Ti2SeTe3 (P21/m) was studied in rev-vdW-DF2, where its cell volume per atom equals 25.8 Å³ per atom.
CdHgS2 (P3m1) was studied in DFT-PBE, where its lattice parameter along the a axis equals 4.224 Å, its unit-cell parameter c equals 6.877 Å, its density equals 5.892 g cm⁻³ and its avg. NN distance rNN equals 2.580 Å.
CdHgCu2S4 (P3m1) was studied in DFT-r2SCAN, where its theoretical VBM–CBM gap equals 0.00 eV.
Within rVV10, niobium tungsten telluride (NbWTe4) (P-6m2) (remark: without LO-TO splitting) is found to have a highest Γ-point phonon frequency of 244 1/cm.
Within DFT (LDA), magnesium zinc oxide (Mg2Zn3O5) (Cm) (uniaxially strained by +0.5% along [100]) is found to have a maximum distance from Zn to its first-shell neighbors of 1.962 Å and an average transverse strain of -0.152 %.
Within DFT-PBEsol, CoSe (P63/mmc) is found to have a formation energy per atom of -0.22 eV per atom. Experimentally, it has a formation enthalpy of -14.6 kcal/mol (298 K).
Within MACE-MPA-0 (machine-learned potential), MgTe (Fm-3m) is found to have an energy relative to zinc blende of 77.90 meV atom⁻¹.
Ti2MoRu3 (P4/mmm) was studied in DFT-PBEsol, where its c-axis resistivity–mean free path product equals 15.71 10⁻¹⁶ Ω m².
Within DFT-PBE, TiHfCN (P4/mmm) (biaxially strained by +1% in the (001) plane) is found to have a density of states within about 0.2 eV of the Fermi energy of 0.316 states/eV per atom, an average electron speed at the Fermi level of 6.331 10⁵ m/s, an energy relative to the unstrained structure of 3.767 meV atom⁻¹ and a mean in-plane stress (negative in compression) of 5.364 GPa.
Within MACE-MPA-0 (machine-learned potential), barium lutetium niobium oxide (Ba2LuNbO6) (Fm-3m) is found to have a cell volume per atom of 15.1 Å³ per atom.
rock-salt VC (Fm-3m) was studied in GFN1-xTB (tight binding), where its cell volume per atom equals 8.8 Å³ per atom. When VC (Fm-3m) is measured, the volume is 9.14 Å³/atom (diffraction).
stishovite (SiO2) (P42/mnm) (at 9 GPa) was studied in DFT-PBEsol, where its density equals 4.352 g cm⁻³, its avg. NN distance rNN equals 1.757 Å and its minimum distance from Si to any other atom equals 1.757 Å. As measured, SiO2 (stishovite, P42/mnm) at ambient pressure has a density of 4.3 g/cm³ (approximate value).
Within DFT-PBEsol, MgAl3B8 (Pmmm) is found to have a lattice parameter along the a axis of 3.266 Å, a unit-cell edge length b of 5.239 Å, a unit-cell parameter c of 6.026 Å, a density of 3.088 g cm⁻³, an avg. NN distance rNN of 1.945 Å and a smallest first-neighbour distance of boron of 1.726 Å.
Within DFT-PBEsol, hafnium zirconium titanium oxide (HfZrTi2O8) (P-4m2) (biaxially strained by -2.4% in the (110) plane) is found to have a strain along the (110) plane normal of 2.858 %.
magnesium zinc oxide (MgZn2O3) (P3m1) (biaxially strained by -0.75% in the (10-10) plane) was studied in PET-OMat-S (machine-learned potential), where its energy relative to the unstrained structure equals 0.782 meV atom⁻¹ and its mean in-plane stress (negative in compression) equals -1.344 GPa.
Within MACE-MPA-0 (machine-learned potential), GeHfO3 (Amm2) is found to have a cell volume per atom of 14.2 Å³ per atom.